First-principles data

orthorhombic AgInS2 by HSE06 → calculated bandgap energy 1.61 eV [lab value: band gap = 1.98 eV (300 K, polarized electroreflectance)]
Ta3WNi2 (Fmm2) by r2SCAN → total magnetic moment per atom 0.00 μB/atom
CdGa2SiP4 (I-42m), (103) surface by r2SCAN → surface energy per unit area 0.92 J/m2
CsSe4S5 (P-1) by r2SCAN+rVV10 → E_form -0.19 eV per atom
Rb2SiO3 (Cmce), (041) surface by r2SCAN → surface energy per unit area 0.26 J/m2
B14As3P11 (P-4m2) by HSE06 with spin-orbit coupling → calculated bandgap energy 1.53 eV
Ta14NbSn (Cmmm) by r2SCAN → G 58 GPa, elastic modulus 158 GPa
MgZnO2 (P4/mmm) by an optimally tuned hybrid with spin-orbit coupling → calculated bandgap energy 4.58 eV [lab value: Mg0.5Zn0.5O (alloy): band gap = 4.5 eV (film, metastable solid solution)]
RbWO3 (P6_3/mmc) by r2SCAN+rVV10 → crystallographic density Dx 7.60 g/cm³, energy above the convex hull of competing phases 128 meV per atom, cohesive energy of the solid 5.76 eV per atom, total density of states (TDOS) at EF 0.31 per eV per atom
ordered In1.5Ga0.5O3 (Ia-3) by r2SCAN → total magnetic moment per atom 0.00 μB/atom
Cs4CaH4S (I4/m) by G0W0 from r2SCAN (with r2SCAN's spin-orbit coupling added) → calculated direct bandgap Eg,dir (G0W0 with SOC) 4.96 eV, calculated offset of the smallest direct gap above the band gap in G0W0 with SOC 0.22 eV
Sc2Fe3Co (R-3m), (02-21) slab by r2SCAN → surface energy per unit area 2.16 J/m2
Sr4CuTa3O12 (P2_1/c) by r2SCAN → crystallographic density Dx 7.31 g/cm³, energy above the convex hull of competing phases 85 meV per atom, cohesive energy of the solid 6.48 eV per atom
CaB2C4 (Amm2) by the study of doping limits (r2SCAN, against HSE06's band edges) → E_pin(p-type) − E_VBM 0.25 eV, EC − EF at the n-type doping limit -1.60 eV
Ba3HfTi2O9 (P-3m1) by r2SCAN → G 114 GPa, elastic modulus 281 GPa
OsGe2 (C2/m), (10-1) slab by r2SCAN+rVV10 → surface energy per unit area 1.52 J/m2
InN (F-43m) by HSE06 → calculated direct gap Eg^dir 0.50 eV, calculated electronic band gap Eg with SOC included 0.50 eV [lab value: band gap = 0.61 eV (zincblende, direct)]
B4As3P (Pmn2_1) by r2SCAN → G 147 GPa, elastic modulus 332 GPa
Cd2(CO3)F2 (Pbcn) by HSE06 → calculated bandgap energy 4.14 eV
Ti2Ir3O10 (Cmmm) by r2SCAN → G 107 GPa, elastic modulus 283 GPa
CuBe4AlO6 (P6_3/mmc) by PBEsol → crystallographic density Dx 3.95 g/cm³, energy above the convex hull of competing phases 7 meV per atom
CaB6O10 (P2_13) by r2SCAN → crystallographic density Dx 2.37 g/cm³, energy above the convex hull of competing phases 53 meV per atom, cohesive energy of the solid 6.66 eV per atom [lab value: CaB6O10 (P21/c): density = 2.546 g/cm³ (single crystal, X-ray density, X-ray diffraction)]
ordered Ba0.5Sr0.5TiO3 (P4/mmm) by HSE06 → volume 12.2 A^3/atom
Th3SbN3 (C2/m) by r2SCAN → total magnetic moment per atom 0.00 μB/atom
G-phase Fe6Ni16Si7, (100) slab by r2SCAN → work function φ 4.87 eV
Li2MgNi (F-43m), (100) slab, no spin by r2SCAN → work function φ 3.21 eV
Hf12Hg3Pb2B6Bi5 (P-6m2) by r2SCAN+rVV10 → E_form -0.48 eV per atom
Mg15AlTe8Se8 (Cm) by HSEsol → volume 29.2 A^3/atom
Ca3WO6 (P21/c), (010) surface by r2SCAN → VBM depth below vacuum 6.03 eV
KB3CN2 (Cmcm), neutral V_N defect, N-rich by r2SCAN → energy of formation 6.91 eV
RbSr2Mo2O8(OH)·H2O (Cm) by r2SCAN → volume 16.0 A^3/atom
Rb3Sc8S12 (P2/m) by r2SCAN → B0 50 GPa